As measured, GaS (P63/mmc) has a smallest direct gap of 2.8 eV (298 K, approximate one-photon absorption edge). HSE06@PBE predicts that hexagonal GaS (P63mc, no. 186) has a computed smallest direct gap of 2.510 eV.
As measured, BN (P63mc) has a formation enthalpy of -263.2 kJ/mol (powder, 298.15 K, fluorine bomb calorimetry). vdW-DF-C09 gives w-BN a formation energy of -1.7 eV/atom.
GFN1-xTB (tight binding) gives monoclinic Mo2WS6 (Cm, no. 8) (+1.5% (001) biaxial strain) a volume of 18 Å³/atom.
PBE+U gives monoclinic MnAgP2O7 (P21, no. 4) a volume of 13 Å³/atom.
r²SCAN+rVV10 predicts that rhombohedral HgCd4Te5 (R3m, no. 160) (remark: doubtful: it includes the strain energy of another functional's geometry) has a formation energy of -0.4 eV/atom.
Experimentally, unstrained SrKCO3F (P-6m2) has an optical gap of 6.36 eV (single crystal, UV transmission cut-off wavelength). B3LYP predicts that hexagonal SrKCO3F (P-6m2, no. 187) (cell parameters taken from KCaCO3F) has a computed band gap of 6.4 eV.
r²SCAN gives trigonal Cd2STe (P3m1, no. 156) (P3m1 configuration, 12% heteroatomic pairs) an energy relative to the P3m1 order with 25% unlike pairs of -1.237 meV/atom.
AM05 gives orthorhombic WZrN2 (Imm2, no. 44) a volume of 11 Å³/atom.
r²SCAN+rVV10 predicts that orthorhombic NbScPb2O6 (Pmm2, no. 25) has a formation energy of -2.6 eV/atom.
GGA-PBEsol gives tetragonal SiPb (I-4m2, no. 119) (remark: doubtful: it includes the strain energy of another functional's geometry) a formation energy of 0.5 eV/atom.
GGA-PBEsol predicts that cubic Sc2MgS4 (Fd-3m, no. 227) (-3% (001) biaxial strain) has a density of 2.781 g/cm³, a mean distance to the nearest neighbour of 2.454 Å, a shortest distance from Mg to its first shell of neighbours of 2.420 Å, a longest distance from Mg to its first shell of neighbours of 2.420 Å and a strain normal to the (001) plane of 3.821 %.
r²SCAN predicts that orthorhombic TiZrPb2O6 (Amm2, no. 38) has a volume of 14 Å³/atom.